DFT results

r²SCAN predicts that ZrMoC<sub>2</sub> (zirconium molybdenum carbide) (P6<sub>3</sub>/mmc) has a formation energy of -0.59 eV per atom.
r²SCAN+rVV10 gives Co2TiTa2Te4 (P-3m1) a density of 7.98 g/cm³, an energy above competing phases of 41 meV/atom, a cohesive energy of 5.08 eV/atom and a states at Fermi level of 0.24 per eV per atom.
r²SCAN gives gadolinium diboride (GdB<sub>2</sub>) (C2/m) a volume of 13.0 Å³ per atom.
HSE predicts that RbNaTe (rubidium sodium telluride) (P6<sub>3</sub>/mmc) has a calculated least direct gap of 2.54 eV.
r²SCAN predicts that FeTiN<sub>2</sub> (iron titanium nitride) (I4<sub>1</sub>/amd) has a shear modulus of 148 GPa and a Young's modulus of 371 GPa.
r²SCAN gives LaTiOsO<sub>6</sub> (lanthanum titanium osmium oxide) (Cmm2) a volume of 12.9 Å³ per atom.
HSE gives ordered K<sub>0.5</sub>Na<sub>0.5</sub>F (Pnma) a calculated band gap of 8.17 eV.
r²SCAN predicts that LiZn<sub>2</sub>AlS<sub>4</sub> (lithium zinc aluminum sulfide) (I-42m) has a volume of 19.6 Å³ per atom.
GGA-PBE predicts that tungsten trioxide (WO<sub>3</sub>) (P6mm) has a density of 6.17 g/cm³, an energy above competing phases of 13 meV/atom and a cohesive energy of 6.60 eV/atom. In the lab, WO3 (P21/c) shows a density of 7.16 g/cm³ (specific gravity) and a cohesive energy of 2439.8 kJ/mol (standard enthalpy of atomisation at 298 K).
r²SCAN gives Sc<sub>3</sub>Ni<sub>2</sub>Si<sub>3</sub> (scandium nickel silicide) (Cmcm) a volume of 15.6 Å³ per atom. Experimentally, it has a volume of 15.80 Å³/atom (diffraction).
r²SCAN predicts that lithium hexafluorogermanate (Li<sub>2</sub>GeF<sub>6</sub>) (P-31m) has a magnetic moment of 0.00 μB per atom.
r²SCAN linear response, Monte Carlo predicts that SrLaCuCoO<sub>5</sub> (P4mm) has a Néel temperature by linear response of 480 K.
GGA-PBE gives LaTiSbO<sub>6</sub> (P312) a density of 5.35 g/cm³, an energy above competing phases of -7 meV/atom and a cohesive energy of 6.02 eV/atom.
GGA-PBE predicts that Tb6Ni7Ga5 (Cm) has a volume of 18.0 Å³ per atom.
r²SCAN+rVV10 predicts that CoFe<sub>2</sub>S<sub>6</sub> (cobalt iron sulfide) (P-1) has a density of 4.91 g/cm³, a cohesive energy of 4.23 eV/atom and a states at Fermi level of 0.174 per eV per atom.
HSE predicts that hexagonal lithium strontium phosphate (P6<sub>3</sub>) has a formation energy of -2.79 eV per atom.
DD-RSH-CAM predicts that B1 lithium hydride has a calculated excess of the least direct gap over the band gap by DD-RSH-CAM of 0.00 eV.
r²SCAN gives potassium chromite (KCrO<sub>2</sub>) (R3m) a density of 4.26 g/cm³, an energy above competing phases of 24 meV/atom and a cohesive energy of 4.63 eV/atom.
r²SCAN predicts that ε-FeSi (P213) (remark: the magnetic order is undecided) has a magnetic moment of 0.52 μB per atom. Measurements on FeSi (phase not stated) find a saturation moment per atom of 0.1 μB (5 K, disordered alloy, per Fe atom, magnetisation measurements).
r²SCAN gives TlAcO3 (Pnma) a volume of 15.9 Å³ per atom.
GGA-PBE predicts that the Ca-In-Ga compound Ca<sub>2</sub>InGa<sub>2</sub> (P4/mbm) has a formation energy of -0.43 eV per atom.
r²SCAN+D4 predicts that Ti<sub>2</sub>NbSbTe<sub>5</sub> (Cm) has a volume of 26.8 Å³ per atom.
r²SCAN gives Tm2Ir3Cu (Cm) a formation energy of -0.80 eV per atom.
r²SCAN gives La<sub>6</sub>CoSi<sub>3</sub> (lanthanum cobalt silicide) (Immm) a magnetic moment of 0.00 μB per atom.